DFT results

Task: estimate the optB86b-vdW result for a 2D form of monoclinic SnPtS2Se2 in Cm (thickness 1 layer) (remark: doubtful).
Answer: EA 4.67 eV

Q: What does DD-RSH-CAM give for Te substituting for Se (site 1 of 2) in NbSe2Br2 in C2/m (1 in 20)?
A: The calculated width of the largest electronic gap close to E_F is 2.000 eV and the calculated occupied-unoccupied gap is 2.000 eV.

Q: What does HSE give for triclinic MnCl2Br2 in P-1?
A: The calculated width of the largest electronic gap close to E_F is 1.155 eV, the calculated occupied-unoccupied gap is 1.155 eV and the maximum site-projected spin moment is 3.470 μ_B.

Task: estimate the r²SCAN result for tetragonal SrCa4Mg (110) in P4/mmm (8.5 Å thick film).
Answer: work function Φ 2.80 eV

Q: What does GGA-PBEsol give for tetragonal Hf2In5 in P4/mbm?
A: The enthalpy of formation is -0.21 eV/atom.

Task: estimate the GGA-PBEsol result for a neutral O vacancy in Lu5Si3O in Fmmm (36-atom cell, from the pure elements).
Answer: formation energy 6.10 eV

Task: estimate the HSE result for the (001) surface of Ba5P4 in Cmce (16.7 Å film).
Answer: EA 1.12 eV

Q: What does BEEF-vdW give for monoclinic Cd2P3I (010) in C2/c (4.6 Å thick film)?
A: The calculated VBM–CBM gap is 0.26 eV.
When bulk Cd2P3I (C2/c) is measured, the band gap is 1.74 eV (powder).

Q: What does HSE give for Nb substituting for Cd in wurtzite CdSe in P63mc (5.56% Nb)?
A: The total magnetization of the cell is 3 μ_B and the maximum site-projected spin moment is 1.489 μ_B.

Q: What does HSE give for LiAgAl2Se4 in I-42m?
A: The calculated width of the largest electronic gap close to E_F is 2.559 eV and the calculated occupied-unoccupied gap is 2.559 eV.

Q: What does EAM (force field) give for monoclinic CuPdAu10 in C2/m?
A: The mixing energy relative to PdAu5 and CuAu5 in the Cmmm structure is 0.527 meV per atom.

Task: estimate the r²SCAN result for monoclinic NiZn13 in C2/m.
Answer: calculated VBM–CBM gap 0.00 eV

Task: estimate the HSE result for tetragonal NbIr4Al5 (101) in P4/mmm (8.7 Å thick film).
Answer: density of states N(E) averaged over approximately E_F ± 0.2 eV 0.296 states/eV per atom

Q: What does HSE06+D3 give for a sheet of YHSe2 in P21/m (1 layer)?
A: The EA is 3.89 eV.

Q: What does PBEsol+D3(BJ) give for monoclinic CdAl4As4S in Cm?
A: The hole effective mass (harmonic mean over directions) is 0.267 m_0.

Task: estimate the r2SCAN+rVV10 result for trigonal TlCdCrCl6 in P312.
Answer: hole effective mass (harmonic mean over directions) 5.049 m_0 and maximum site-projected spin moment 2.821 μ_B

Task: estimate the HSE result for monoclinic CrTi2Te4 (110) in C2/m (3.6 Å thick film) (remark: doubtful).
Answer: EA 4.39 eV

Q: What does HSE give for rhombohedral SrBi2Al2O7 in R32?
A: The calculated width of the largest electronic gap close to E_F is 4.680 eV and the calculated occupied-unoccupied gap is 4.680 eV.

Task: estimate the vdW-DF-cx result for a neutral Pt vacancy (site 4 of 4) in Ca3LaPt8 in P1 (36-atom cell).
Answer: density of states N(E) averaged over approximately E_F ± 0.4 eV 0.584 states/eV per atom

Task: estimate the rVV10 result for a 2D form of trigonal nickel monoselenide (NiSe) in P-3m1 (thickness 1 layer).
Answer: enthalpy of formation -0.13 eV/atom

Task: estimate the GGA-PBEsol result for Sb substituting for Te (next to 4 Hg) in CdHg4Te5 in I-4 (1 in 15) (remark: doubtful).
Answer: total magnetization of the cell 0.277 μ_B and maximum site-projected spin moment 0.032 μ_B

Q: What does r2SCAN+D3(BJ)-ATM+SOC give for orthorhombic Ca2CdBi2 in Cmc21 (remark: doubtful: it includes the strain energy of another functional's geometry)?
A: The enthalpy of formation is -0.79 eV/atom.

Q: What does r²SCAN give for the (11-20) facet of hexagonal molybdenum dinitride (MoN2) in P-6m2 (11.5 Å thick film)?
A: The work function Φ is 3.25 eV.

Task: estimate the GGA-PBEsol result for monoclinic Sc2AlN3 in P21/m.
Answer: hole effective mass (harmonic mean over directions) 0.428 m_0, modulus of rigidity (Hill average) 155.6 GPa, VRH-averaged elastic modulus E 378.5 GPa, Poisson's ratio ν_H in the Hill approximation 0.216 and aggregate compressional wave velocity V_P 10.00 km/s